Simulation summary

## LaB2C2 (space group P4/mbm), uniaxially strained by +0.5% along [110]
vdW-DF-cx results
near-Fermi-level density of states (DOS, window half-width ≈ 0.2 eV): 0.198 states/eV per atom

## CrTiN2 (space group P4/mmm)
PBEsol results
a: 2.940 Å
cell parameter along the c axis: 4.132 Å
crystal density: 5.944 g/cm3
average nearest-neighbor distance: 2.066 Å
minimum distance from Ti to its nearest neighbors: 2.066 Å
first-shell Ti bond distance (max.): 2.079 Å

## In2AlN3 (space group R3)
LDA results
calculated smallest direct gap: 0.632 eV

## Mo6PbS8 (space group R-3), biaxially strained by +1.2% in the (0001) plane
PBEsol results
a: 9.190 Å
cell parameter along the c axis: 11.37 Å
crystal density: 6.224 g/cm3
average nearest-neighbor distance: 2.422 Å
minimum distance from Mo to its nearest neighbors: 2.373 Å
first-shell Mo bond distance (max.): 2.741 Å
expt.: unstrained Mo6PbS8 (R-3): a = 9.198, c = 11.442 Å (diffraction); unstrained Mo6PbS8 (Chevrel, R-3): density 6.18 g/cm³

## beta-NiAl, fixed RuAl cell
SevenNet-0 (machine-learned potential) results
polycrystalline longitudinal sound velocity: 4.556 km/s
isotropic aggregate VS: 1.724 km/s
Debye temperature from elastic constants: 244.0 K

## NbMoSn2S8 (space group Pmm2), biaxially strained by +0.75% in the (010) plane
LDA results
calculated VBM–CBM gap: 0.00 eV

## La4Ni3O10 (space group I4/mmm), +1.5% uniaxial strain along [001]
revPBE results
remark: doubtful
maximum local spin moment: 0.003 μ_B

## Au2CdSnTe4 (space group I-42m), at 1 GPa
PBEsol results
a: 6.358 Å
cell parameter along the c axis: 12.56 Å
crystal density: 7.423 g/cm3
average nearest-neighbor distance: 2.714 Å

## Cr2Se3 (space group R-3)
PBEsol results
magnetization M: 0.00 Bohr magnetons per atom

## TeMoO6 (space group P4mm)
SevenNet-0 (machine-learned potential) results
elastic stiffness constant C44: 52.00 GPa
Poisson's ratio νH in the Hill approximation: 0.248
polycrystalline longitudinal sound velocity: 7.546 km/s
isotropic aggregate VS: 4.368 km/s
Debye temperature from elastic constants: 596.4 K

## orthorhombic ZnGeN2 (space group Pna21)
PW91 results
ΔEf: -0.22 eV per atom

## WSn2Se6 (space group C2/m)
rev-vdW-DF2 results
ΔEf: -0.28 eV per atom

## Al2PBr, atomically thin sheet
HSE06@PBE results
calculated VBM–CBM gap: 1.02 eV

## RuAs4 (space group P-1)
HSE06 results
calculated smallest direct gap: 1.431 eV

## SrTiO3 (space group P4mm), +1.6% biaxial strain in the (001) plane
rigid-ion Morse (force field) results
wavenumber of the lowest-lying optical phonon at the Brillouin zone centre (negative if imaginary): 161.5 1/cm

## calcite-type CrBO3, FM ordering
MS2 results
maximum local spin moment: 2.851 μ_B